{"formula": "cesium sodium palladium hydride CsNaPdH₂", "sg": "I4mm", "xc": "DFT-r2SCAN", "calculated VBM–CBM gap [eV]": 0.62}
{"formula": "nickel chromium sulfide NiCr₁₁S₁₆", "sg": "C2/m", "xc": "DFT-r2SCAN", "calculated VBM–CBM gap [eV]": 0.00}
{"formula": "sodium niobium oxide NaNbO₃", "sg": "Pmc2₁", "xc": "DFT-HSE06", "calculated VBM–CBM gap [eV]": 3.84, "experiment": "optical gap 3.52 eV (orthorhombic, powder, diffuse reflectance Tauc plot)"}
{"formula": "Sc6Sb2TeSe3", "sg": "C2/m", "xc": "DFT-HSE06", "calculated VBM–CBM gap [eV]": 0.00}
{"formula": "Rh2O3(III)-type In₂O₃", "xc": "DFT-HSE06", "calculated VBM–CBM gap [eV]": 2.61, "experiment": "In2O3 (Ia-3): band gap 2.93 eV (single crystal, photoelectron spectroscopy)"}
{"formula": "rubidium scandium titanium oxide RbScTi₂O₆", "sg": "C2/c", "xc": "DFT-HSE06", "calculated VBM–CBM gap [eV]": 4.89}
{"formula": "K3Ag(SCN)4", "sg": "P21/c", "xc": "DFT-HSE06", "calculated VBM–CBM gap [eV]": 4.83}
{"formula": "yttrium cobalt germanide Y₂CoGe₆", "sg": "Amm2", "xc": "DFT-r2SCAN", "calculated VBM–CBM gap [eV]": 0.00}